DFT results

1. Cs$_{2}$SBr$_{6}$ (Fm-3m): r²SCAN+rVV10 magnetic moment 0.00 μB per atom
2. NaVWCl$_{6}$ (P-31c): r²SCAN+U+rVV10 magnetic moment 0.00 μB per atom
3. palladium disulfide (PdS$_{2}$) (P-3m1): vdW-DF-cx calculated excess of a free layer's least direct gap over its band gap 0.25 eV, depth of a free layer's highest filled level below the vacuum's 6.37 eV, step in the vacuum level across a free layer 0.00 eV, calculated excess of a free layer's band gap over the crystal's 1.21 eV, net moment of a free layer 0 μB per nm²
4. Fe$_{2}$O$_{3}$(OH) (C2/m): r²SCAN+rVV10 density 4.81 g/cm³, energy above competing phases 53 meV/atom, cohesive energy 4.79 eV/atom, states at Fermi level 0.23 per eV per atom
5. BiMnRuO$_{6}$ (P4$_{2}$nm): r2SCAN magnetic moment 0.00 μB per atom
6. molybdenum(VI) dichloride dioxide (MoO$_{2}$Cl$_{2}$) (C2/m): PBE formation energy -1.50 eV per atom; vs expt.: MoO2Cl2 (phase not stated): formation enthalpy -717.1 kJ/mol (298 K)
7. PrNi2Ge2 (P4/nmm): PBE (remark: 4f moments left out) magnetic moment 0.00 μB per atom
8. RbAgHgF$_{6}$ (F-43m): r2SCAN (remark: the magnetic order is undecided) magnetic moment 0.04 μB per atom
9. gamma-cobalt metavanadate: r²SCAN+U (remark: the magnetic order is undecided) largest atomic moment 2.58 μB, magnetisation 0.35 T, lead of parallel spins over the best other order 0.0 meV per magnetic atom; vs expt.: saturation moment per atom 0.3222 μB (powder, in a saturating field, 2 K, magnetisation isotherm); CoV2O6 (C2/m): ordered moment 4.77 μB (for Co, including a large orbital part, at 4 K, by neutron diffraction, on a powder)
10. Cr$_{5}$MnB$_{4}$ (P4/m): PBE bulk modulus 284 GPa
11. Li$_{2}$C (C2/m): r2SCAN volume 9.9 Å³ per atom
12. SrHgSbH (P3m1): r2SCAN magnetic moment 0.00 μB per atom
13. K$_{3}$As$_{2}$F$_{9}$ (P321): r²SCAN+rVV10 volume 18.1 Å³ per atom
14. CaYb2Mg3Si3 (Amm2): r2SCAN formation energy -0.52 eV per atom
15. Cs$_{2}$LuAlO$_{4}$ (I-4): r2SCAN electronic permittivity by r2SCAN 3.10
16. Li$_{3}$GaB$_{2}$O$_{6}$ (I-42d): r2SCAN electronic permittivity by r2SCAN 2.93